{"compound": "monoclinic GeSiO4", "space_group": "Cm", "method": "HSE06@PBE", "computed band gap [eV]": 6.01}
{"compound": "Na2SbNbO6", "space_group": "R-3", "method": "r2SCAN+rVV10", "computed band gap [eV]": 3.20}
{"compound": "tetragonal Na3V6N11", "space_group": "P4bm", "method": "DFT-PBEsol", "computed band gap [eV]": 0.81}
{"compound": "rhombohedral InGaO3", "space_group": "R32", "system": "-0.75% biaxial strain parallel to (10-10)", "experimental value": "unstrained InGaO3 (β-Ga2O3 type, C2/m): band gap 3.3 eV (approximate)", "method": "HSE06@PBE", "computed band gap [eV]": 2.94}
{"compound": "tetragonal BaSrHfTiO6", "space_group": "P4/nmm", "method": "r2SCAN0", "computed band gap [eV]": 4.40}
{"compound": "SnP2", "space_group": "P21/m", "method": "PBE+D3(BJ)", "computed band gap [eV]": 0.00}
{"compound": "AlGaB2N4", "space_group": "Amm2", "method": "HSE06@PBE", "computed band gap [eV]": 4.47}
{"compound": "monoclinic Cd5S4Se", "space_group": "Cm", "method": "DFT-PBE", "computed band gap [eV]": 0.90}
{"compound": "SnGeSb4Te8", "system": "sheet, +1% biaxial strain in its plane", "method": "DFT-PBEsol", "computed band gap [eV]": 0.37}
{"compound": "tetragonal indium(II) telluride", "space_group": "I4/mcm", "experimental value": "band gap 0.22 eV (polycrystal, optical absorption)", "method": "BLYP", "computed band gap [eV]": 0.54}
{"compound": "defect chalcopyrite CdAl2S4", "space_group": "I-4", "system": "at 2 GPa", "experimental value": "CdAl2S4 (I-4): optical gap 3.94 eV (assuming a direct transition, at 85 K, from optical transmittance and reflectance, on a single crystal)", "method": "DFT-PBEsol", "computed band gap [eV]": 2.95}
{"compound": "In3GaP4", "space_group": "P-4m2", "system": "+1.6% biaxial strain in the (001) plane, other dimensions held", "experimental value": "In0.75Ga0.25P (P63mc): band gap 1.6 eV (nanostructure, 10 K, photoluminescence assigned to band-to-band emission)", "method": "HSE06@PBE", "computed band gap [eV]": 1.08}
{"compound": "orthorhombic hafnium zirconate", "space_group": "Pmmn", "method": "GW (G0W0 from PBE)", "computed band gap [eV]": 5.80}
{"compound": "Li2TaNbO6", "space_group": "R3", "method": "DFT-PBE", "computed band gap [eV]": 4.14}
{"compound": "rhombohedral Sc3In2N5", "space_group": "R-3m", "method": "DFT-PBE", "computed band gap [eV]": 1.21}
{"compound": "germanium monoselenide", "system": "sheet", "method": "HSE03", "computed band gap [eV]": 1.17}
{"compound": "orthorhombic Si2GeSn", "space_group": "Pmm2", "method": "revPBE", "computed band gap [eV]": 0.00}
{"compound": "orthorhombic Sr2HfZrO6", "space_group": "Pmm2", "method": "DFT-PBE", "computed band gap [eV]": 3.56}
{"compound": "tetragonal SnVGe2", "space_group": "P-4m2", "system": "constrained to the SnSiGe2 lattice", "method": "DFT-PBEsol", "computed band gap [eV]": 0.00}
{"compound": "monoclinic Pt4S3Se3Te2", "space_group": "Pm", "method": "DFT-PBEsol", "computed band gap [eV]": 0.00}
{"compound": "tetragonal WGeSi", "space_group": "I4mm", "system": "-1% biaxial strain parallel to (001)", "method": "DFT-PBEsol", "computed band gap [eV]": 0.00}
{"compound": "ZnSnO2", "space_group": "P4mm", "method": "r2SCAN+rVV10", "computed band gap [eV]": 1.66}
{"compound": "cubic LiCd", "space_group": "Pm-3m", "method": "DFT-r2SCAN", "computed band gap [eV]": 0.00}
{"compound": "monoclinic In3GaTeSe3", "space_group": "Pm", "system": "-1.5% biaxial strain parallel to (001)", "method": "PBE0@PBE", "computed band gap [eV]": 1.85}
{"compound": "Au3Ag4In5", "space_group": "Cm", "system": "-0.75% biaxial strain in the (010) plane", "method": "DFT-PBEsol", "computed band gap [eV]": 0.00}
{"compound": "rutile (titania)", "system": "+0.75% biaxial strain parallel to (001)", "experimental value": "unstrained TiO2 (rutile, P42/mnm): band gap 3.05 eV (approximate)", "method": "GW (G0W0 from PBE)", "computed band gap [eV]": 3.19}
{"compound": "ZrTi3O8", "space_group": "C2/m", "system": "at 12 GPa", "method": "r2SCANh", "computed band gap [eV]": 3.41}
{"compound": "rhombohedral Li2Sr6SbAsO12", "space_group": "R-3", "system": "-1.6% biaxial strain parallel to (11-20)", "method": "HSE06@PBE", "computed band gap [eV]": 5.03}
{"compound": "TaSi4C5", "space_group": "P3m1", "system": "+1.5% biaxial strain in the (0001) plane", "method": "DFT-PBEsol", "computed band gap [eV]": 0.00}
{"compound": "Nb2C", "space_group": "Pnma", "system": "+0.8% uniaxial strain along [010]", "experimental value": "unstrained NbC0.5 (alloy, orthorhombic): band gap 0 eV (a metal, no gap)", "method": "DFT-PBE", "computed band gap [eV]": 0.00}
{"compound": "zinc-blende tin monocarbide", "method": "HSE06@PBE", "computed band gap [eV]": 1.54}
{"compound": "delta′-niobium mononitride", "space_group": "P6_3/mmc", "system": "under an applied pressure of 20 GPa", "experimental value": "NbN (δ, cubic, Fm-3m) at ambient pressure: band gap 0 eV (a metal, no gap)", "method": "DFT-r2SCAN", "computed band gap [eV]": 0.00}